Calculated properties

In3Ru (P4_2/mnm) by r²SCAN -> E_form of the lowest-energy stoichiometric antisite pair 3.97 eV
SnPb11Cs12Br24Cl12 (C2/m) by HSEsol -> E_form -1.46 eV per atom
SnRhMg3(112) slab (Cmcm) by r²SCAN -> work function Φ 3.70 eV
In4AsP3 (Amm2), (100) surface by r2SCAN+rVV10 -> specific surface energy 0.80 J/m^2
Na3Au2Sn (Fd-3m) by r²SCAN -> shear modulus 11 GPa, modulus of elasticity 31 GPa
Zr2S3(111) slab (Fddd) by r²SCAN -> work function Φ 4.58 eV
Ni7Fe5 (P4/mmm) by r²SCAN -> compression modulus 201 GPa
triclinic tungsten trioxide (P-1), Ag interstitial by the study of a defect (r2SCAN, against HSE06's band edges) -> defect formation enthalpy at mid-gap E_F under the growth conditions most favourable to the defect -0.23 eV, formation energy of the interstitial with the Fermi level at midgap, referenced to the pure element -0.23 eV
Ge15RuTe8Se8(1-11) slab (P1) by r²SCAN -> specific surface energy 0.22 J/m^2
CdZn3O4 (P3m1) by HSE06 with spin-orbit coupling where it matters, over all directions -> average electron effective mass 0.25 m₀
SnPd5Mg2(001) slab (Pbam) by r²SCAN -> specific surface energy 1.44 J/m^2
IrZn15 (P-6m2) by revTPSS -> calculated density 8.97 g/cm^3, electronic DOS g(E_F) 0.22 per eV per atom
Ag3Hg2Ga3Te8 (P-4) by r2SCAN+rVV10 -> calculated band-gap energy 0.36 eV
BiSb3Te6(0001) slab (R-3m) by r2SCAN+rVV10 -> specific surface energy 0.16 J/m^2
Ti8BeZn7N16 (P1) by r2SCANh -> magnetic moment per atom 0.00 Bohr magnetons per atom
ZnHfN2 (P3m1) by HSE06 -> calculated band-gap energy 3.36 eV
Mn4TlS8 (R-3m) by r²SCAN -> elongation of the Wulff shape 1, flatness of the Wulff polyhedron 4.1, relative area of the most exposed facet family in the Wulff construction 57 %, mean surface energy of the equilibrium morphology 0.179 J/m^2, formation energy at a particle size of 5 nm -0.720 eV per atom
zinc-blende cadmium telluride by a fit to the RPA's screening (on r2SCAN's bands) -> range-separation parameter μ 1.13 Å⁻¹
Ge3Sb2O9 (P63/m) by HSE06 -> cell volume per atom 15.8 Å³/atom [observed: volume = 14.83 Å³/atom (diffraction)]
GaYTeO6 (P-31c) by r²SCAN -> magnetic moment per atom 0.00 Bohr magnetons per atom
In5Cd2Mg5 (C2/m) by r²SCAN -> shear modulus 13 GPa, modulus of elasticity 36 GPa
BiAg2KS3(1-10) slab (P-1) by r2SCAN+rVV10 -> specific surface energy 0.47 J/m^2
CdCu2GeTe2S2 (Pmn2_1) by r²SCAN -> E_form -0.34 eV per atom
InGaSe3 (P61), (11-20) surface by band alignment (HSE06, as a correction to r2SCAN+rVV10) (remark: about 0.3 eV less on a face of like energy) -> E_v(CdTe) − E_v (HSE06, lowest-energy facet) 0.69 eV